Cs2LaYSe4 [P2/m] by r2SCAN+rVV10 -> computed band gap 2.3 eV
Ag5Br4Cl2 [No. 12] by r2SCAN+rVV10 -> computed band gap 0.0 eV
ScSiSe3 [No. 148] by GW (G₀W₀@r2SCAN) -> computed band gap 2.5 eV
Cu3Fe2(SeO3)6 [P21/c] by DFT-HSE06 -> computed band gap 3.4 eV
InGa2CrSe6 [No. 15] by DFT-HSE06 -> computed band gap 1.2 eV
ZnCoIrO6 [No. 163] by DFT-HSE06 -> computed band gap 0.3 eV
gurimite (Ba3V2O8) by GW (G₀W₀@r2SCAN) -> computed band gap 6.2 eV [expt.: band gap 3.8 eV (powder, diffuse reflectance)]
TaSiTe [No. 129] by DFT-HSE06 -> computed band gap 0.0 eV